| crystal | space group | system | functional | remark | average volume per atom [Å3/atom] | lab value |
|---|---|---|---|---|---|---|
| NaCl-type GaN | - | - | DFT-LDA | - | 9.2 | GaN (P63mc): volume 11.52 Å³/atom (diffraction) |
| LaPbSbO6 | P312 | at 10 GPa | MACE-MPA-0+D3(BJ) (machine-learned potential) | - | 13.9 | - |
| CaIrCuZn | R3m | - | HSE06 hybrid DFT | - | 19.7 | - |
| HfSi2C3 | P3m1 | - | MACE-MPA-0 (machine-learned potential) | - | 12.5 | - |
| MoNbS6V | Cm, No. 8 | +2% biaxial strain in the (001) plane | r2SCAN+D3(BJ) | - | 18.5 | - |
| I6Mg2Zn | C2/m, No. 12 | - | PET-OMat-S+D3(BJ) (machine-learned potential) | - | 32.9 | - |
| AgF6S | Fm-3m, No. 225 | - | r2SCAN meta-GGA | - | 17.0 | - |
| As2BeSi | Pna21, No. 33 | - | r2SCAN meta-GGA | - | 18.9 | - |
| rutile SnO2 | P42/mnm | - | r2SCAN meta-GGA | - | 12.1 | volume 11.91 Å³/atom (diffraction) |
| GaNi2Y2 | Immm, No. 71 | -1.5% biaxial strain in the (001) plane | r2SCAN+rVV10 | - | 17.9 | - |
| Ni2SnTa2 | Cmmm, No. 65 | - | DFT (PBEsol) | - | 15.2 | - |
| 3R-CuGaO2 | - | -0.5% biaxial strain in the (10-10) plane | DFT-LDA | - | 10.6 | unstrained CuGaO2 (R-3m): volume 11.32 Å³/atom (diffraction) |
| Au2Mg2P4Sr3 | P-3m1, No. 164 | - | OFR2 | - | 22.7 | - |
| Ta4Mo | C2/m | - | SOGGA | - | 17.1 | - |
| MgNScZr2 | P4/mmm, No. 123 | - | HISS | - | 18.1 | - |
| VMnAl2 | Imm2 | - | SCAN+rVV10 | - | 12.6 | - |
| CsNaO2Pd | C2/m, No. 12 | - | mBEEF | - | 20.5 | - |
| SrAl2Te4 | P4/nbm | -3% biaxial strain in the (110) plane | r2SCAN meta-GGA | - | 32.4 | - |
| AgSn | P2/m, No. 10 | - | DFT (PBEsol) | - | 20.9 | - |
| AsAuKRb | Amm2, No. 38 | - | MACE-MPA-0 (machine-learned potential) | - | 32.3 | - |
| Cu | Fm-3m | -1% uniaxial strain along [110] | optB86b-vdW | - | 11.6 | unstrained Cu (Fm-3m): volume 11.50 Å³/atom (diffraction) |
| Mn2MoPt | P4/mmm, No. 123 | - | optB88-vdW | doubtful | 13.3 | - |
| CaCu2SiTe4 | I-42m, No. 121 | - | PBEsol+U+D4 | - | 28.1 | - |
| Mg2SSe3 | Pm, No. 6 | - | DFT (PBEsol) | doubtful: it relaxed to a cell whose proportions differ from the given one's by over 8% | 23.4 | - |
| Ag2PdPt5 | Immm, No. 71 | -1.6% uniaxial strain along [001] | r2SCAN meta-GGA | - | 15.5 | - |
| CdCsP | P-6m2, No. 187 | - | r2SCAN meta-GGA | - | 32.8 | - |
| D022 MoNi3 | - | - | DFT (PBEsol) | - | 11.4 | MoNi3 (Pmmn): volume 11.90 Å³/atom (diffraction) |
| GaAlB3N5 | R3m | - | MS0 | - | 7.8 | - |
| As2BeGe | I-42d, No. 122 | - | r2SCAN meta-GGA | - | 19.8 | - |
| TiAs2O6H2 | P-3 | - | r2SCAN+D3(BJ) | - | 11.8 | - |
| BaCu2HfS4 | I222, No. 23 | -2.4% uniaxial strain along [100] | PET-OMat-S (machine-learned potential) | - | 24.4 | - |
| CdLa3O | Pm-3m, No. 221 | - | vdW-DF2 | - | 28.4 | - |